DFT results

formula & symmetry & functional & remark & result & measured \\
\hline
MgO & Fm-3m & DFT (PBEsol) & doubtful & ν_VRH 0.186; longitudinal sound velocity vl (polycrystalline) 9.532 km/s & Poisson's ratio = 0.175 (cubic, 293 K, polycrystal average from single-crystal data), longitudinal speed of sound = 9.65 km/s (295 K, Voigt-Reuss-Hill average of measured elastic constants) \\
CdGa2O4 spinel & - & DFT (PBE) & - & ν_VRH 0.343; longitudinal sound velocity vl (polycrystalline) 6.015 km/s; vt (polycrystal) 2.940 km/s; Debye temperature (elastic) 429.7 K & - \\
MgPbAl4O8 & F-43m & DFT (r2SCAN) & - & ν_VRH 0.383; longitudinal sound velocity vl (polycrystalline) 6.888 km/s; vt (polycrystal) 3.002 km/s; Debye temperature (elastic) 458.2 K & - \\
cristobalite-type AlPO4 & I-4 & DFT (PBE) & doubtful & ν_VRH 0.091 & AlPO4 (α-quartz type, P3121): Poisson's ratio = 0.09 (298 K, Hill average from single-crystal constants, ultrasonic pulse) \\
Al3RhN & Pm-3m, No. 221 & DFT (PBE) & - & ν_VRH 0.378; longitudinal sound velocity vl (polycrystalline) 6.447 km/s; vt (polycrystal) 2.855 km/s; Debye temperature (elastic) 415.1 K & - \\
SrCaNb2O6 & Fm-3m, No. 225 & DFT (PBEsol) & - & ν_VRH 0.321; longitudinal sound velocity vl (polycrystalline) 7.450 km/s; vt (polycrystal) 3.824 km/s; Debye temperature (elastic) 545.0 K & - \\
diamond-cubic Ge & Fd-3m, No. 227 & DFT-LDA & - & ν_VRH 0.197; empirical-model Hv 8.339 GPa; longitudinal sound velocity vl (polycrystalline) 5.150 km/s; vt (polycrystal) 3.163 km/s; Debye temperature (elastic) 371.8 K & Poisson's ratio = 0.207 (isotropic average of measured elastic constants), microindentation hardness = 7.644 GPa, longitudinal speed of sound = 5400 m/s (low frequency), transverse speed of sound = 3.26 km/s, Debye temperature = 362 K (value at 0 K) \\
CePdSn & F-43m, No. 216 & DFT-LDA & - & ν_VRH 0.341; longitudinal sound velocity vl (polycrystalline) 4.165 km/s; vt (polycrystal) 2.045 km/s; Debye temperature (elastic) 238.2 K & - \\
MgCdIn4O8 & F-43m & DFT (PBEsol) & - & ν_VRH 0.338; longitudinal sound velocity vl (polycrystalline) 5.711 km/s; vt (polycrystal) 2.824 km/s; Debye temperature (elastic) 397.2 K & - \\
cubic Laves phase HfZn2 & - & DFT (r2SCAN) & - & ν_VRH 0.265; longitudinal sound velocity vl (polycrystalline) 4.478 km/s; vt (polycrystal) 2.531 km/s; Debye temperature (elastic) 332.0 K & Debye temperature = 289 K (calorimetric, low-temperature thermal measurement) \\
Sr6N2BiSb & Fm-3m & DFT (PBE) & - & ν_VRH 0.173; longitudinal sound velocity vl (polycrystalline) 4.299 km/s; vt (polycrystal) 2.703 km/s; Debye temperature (elastic) 289.3 K & - \\
cubic perovskite CaTiO3 & - & DFT (PBE) & - & ν_VRH 0.248; longitudinal sound velocity vl (polycrystalline) 9.096 km/s; vt (polycrystal) 5.263 km/s; Debye temperature (elastic) 765.2 K & CaTiO3 (Pnma): Debye temperature = 750 K (calorimetric, from low-temperature heat capacity); CaTiO3 (perovskite, Pnma): Poisson's ratio = 0.25, longitudinal speed of sound = 8.84 km/s (isotropic aggregate value), transverse speed of sound = 5.07 km/s (isotropic aggregate value) \\